First-principles data

Crystal, Symmetry, Case, Functional, Remark, Result, experiment
Ba₃SrGe₂O₈, Amm2, -, r2SCAN meta-GGA, -, electron effective mass m* 0.43 m_0, -
Sb4Ta2O11, P-1, "+3% biaxial strain in the (001) plane, other dimensions held", AK13, -, hole effective mass (harmonic mean over directions) 2.496 m_0, -
C₆H₂F₄O₂, P2₁/c, P = 3 GPa, HSE06+BSE, -, binding energy Eb of the lowest-energy direct exciton 1.224 eV; 589 nm refractive index with excitonic contributions included 1.798, -
reidite (ZrSiO4), I41/a, at 8 GPa, GLLB-SC, -, calculated E_gap 7.62 eV, ZrSiO4 (I41/amd) at ambient pressure: band gap = 7.1 eV (estimate from synchrotron-excited luminescence spectra)
Cs₂MgI₄, P2₁/m, -, TASK, -, calculated E_gap 6.42 eV, -
Zr4CuIn3, P4/mmm, on the lattice of Zr4AuIn3, DFT (PBEsol), -, single-crystal elastic constant C33 141.7 GPa; single-crystal elastic constant C44 65.36 GPa; Poisson's ratio νH in the Hill approximation 0.283; longitudinal sound velocity vl (polycrystalline) 4.531 km s⁻¹; transverse acoustic velocity vT in polycrystalline form 2.493 km s⁻¹; Debye temperature from elastic constants 301.4 K, -
Ca3Al3Sn2NbO14, P321, -, HSE06 hybrid DFT, -, calculated E_gap 4.86 eV, -
Pt₂PbGa₂, P6₃/mmc, in the Pt₂PbSi₂ lattice, HSE06 hybrid DFT, -, calculated E_gap 0.00 eV, -
KH₂PO₄ (potassium dihydrogen phosphate), Fdd2, -, DFT (PBEsol), -, volume per atom 12.0 A^3/atom, volume = 11.85 Å³/atom (diffraction)
VHfNbS₆, R3, -, TASK, -, DOS within ~0.2 eV of EF 0.378 states/eV per atom; spin polarization near the Fermi level 99.89 %; largest on-site spin moment 1.833 μB, -
BaScCoO₆, P312, -, PBEsol+SOC, -, DOS within ~0.2 eV of EF 0.625 states/eV per atom; largest on-site spin moment 1.469 μB; highest atom-resolved orbital moment mL in absolute value 0.030 μB, -
CuGa₄MnSe₈, R3m, under biaxial strain of +4.5% in the (0001) plane, mBEEF, -, DOS within ~0.4 eV of EF 0.179 states/eV per atom; spin polarization near the Fermi level 67.68 %; largest on-site spin moment 3.995 μB, -
CaSbSe₃, R-3, -, N12, -, hole effective mass (harmonic mean over directions) 1.342 m_0, -
BaZnPb₂, I4/mmm, -, DFT (PBEsol), -, formation enthalpy -0.29 eV per atom, -
Hf₂NbB₄, Immm, -, MS0, -, spectral reflectance at 589 nm 52.69 %; refractive index at 589 nm 3.454; absorption index k at 589 nm 3.060; refractive index at 193 nm 2.138; absorption index k at 193 nm 2.014, -
Ti₂SnSe₆, P-31m, P = 0.5 GPa, PBEsol+DMFT, -, largest long-lived d-shell local moment in the paramagnetic state 0.049 μB; largest instantaneous d-shell magnetic moment 1.449 μB; effective mass enhancement 1.061, -
CaIr₂Pb₇, I4/mmm, -, MS-PBEl, -, DOS within ~0.2 eV of EF 0.524 states/eV per atom, -
CoRh₃P₄S₄, R3, -, DFT (PBEsol), -, hole effective mass (harmonic mean over directions) 0.463 m_0, -
Y₃NbO₇, Pnma, in the La₃NbO₇ lattice, HSE06 hybrid DFT, -, calculated E_gap 4.38 eV, -
ordered C₂Se₀.₅S₂.₅, Pc, P = 2 GPa, HSE06+D3, -, calculated direct band gap 1.575 eV, -
Pt₁₀CdIn, Cmmm, under biaxial strain of -0.8% in the (001) plane, PET-MAD-S 1.6 (machine-learned potential), -, strain energy per atom 1.166 meV per atom; ⟨σ∥⟩ (tension positive) -1.498 GPa, -
DyMoO4, I41/amd, -, MACE-MPA-0 (machine-learned potential), without LO-TO splitting, maximum zone-center phonon frequency (no LO-TO splitting) 815 1/cm, -
L21 MnCo₂Sn, -, "biaxially strained by +1.5% in the (111) plane, cell otherwise fixed", DFT (PBEsol), -, DOS within ~0.2 eV of EF 0.354 states/eV per atom; ⟨vF⟩ 5.086 10⁵ m/s; spin polarization near the Fermi level 75.41 %; largest on-site spin moment 3.186 μB; strain energy per atom 8.074 meV per atom; ⟨σ∥⟩ (tension positive) 6.425 GPa, "unstrained MnCo2Sn (L2_1, Fm-3m): ordered moment = 4 μB (for Mn)"
MgPbSnTe₃, P3m1, -3% uniaxial deformation along [0001], HSE06 hybrid DFT, -, volume per atom 30.6 A^3/atom, -